LDA run on NiAs-type NiSb, uniaxial [0001] strain of -1% finished: volume = 16.2 Å³ per atom [measured: unstrained NiSb (P63/mmc): volume 17.28 Å³/atom (diffraction)]
GFN1-xTB (tight binding) run on ordered Sn0.5Ge0.25Si0.25 (space group Pmm2), -0.75% biaxial strain parallel to (001) finished: volume = 27.5 Å³ per atom
PBEsol run on ScVZn2 (space group P4/mmm), spin-unpolarized finished: volume = 15.4 Å³ per atom
MACE-MPA-0 (machine-learned potential) run on LaAs (space group F-43m), at 1 GPa finished: volume = 38.6 Å³ per atom [measured: LaAs (Fm-3m) at ambient pressure: volume 28.72 Å³/atom (diffraction)]
optB88-vdW run on L10 NiZn, uniaxial [110] strain of -0.5% finished: volume = 12.1 Å³ per atom [measured: unstrained NiZn (P4/mmm): volume 12.19 Å³/atom (diffraction)]
PBE run on Zr6CN3 (space group R3), uniaxial [0001] strain of +0.75% finished: volume = 14.8 Å³ per atom
rigid-ion Morse (force field) run on MgNiFe4O8 (space group R3m), -1.6% biaxial strain in the (0001) plane (remark: not the ground state) finished: volume = 9.9 Å³ per atom
MACE-MPA-0+D3(BJ) (machine-learned potential) run on In3Ga4AlSe8 (space group P3m1) finished: volume = 26.6 Å³ per atom
r²SCAN run on TiNbRu4IrAl3 (space group Amm2), -2.25% biaxial strain parallel to (100) finished: volume = 13.8 Å³ per atom
MACE-MPA-0 (machine-learned potential) run on In2GeSiO7 (space group Cm), -3% biaxial strain in the (001) plane finished: volume = 12.6 Å³ per atom
MACE-MPA-0 (machine-learned potential) run on Ti2GeSi3 (space group C222), +1.2% uniaxial strain along [001] finished: volume = 14.7 Å³ per atom
PET-OMat-S (machine-learned potential) run on Pb3Sn3S5Se (space group Cm), -3% biaxial strain parallel to (001) finished: volume = 26.2 Å³ per atom
LAK run on NaLaHfTiO6 (space group F-43m) finished: volume = 12.8 Å³ per atom
SevenNet-l3i5 (machine-learned potential) run on YGe2NbO8 (space group I-4), -2% uniaxial strain along [100] finished: volume = 10.9 Å³ per atom
r²SCAN run on PbSi3C2Ge2 (space group Cmm2) finished: volume = 16.8 Å³ per atom
PET-OMat-S (machine-learned potential) run on MgGeAs2 (space group Pna2_1) finished: volume = 25.6 Å³ per atom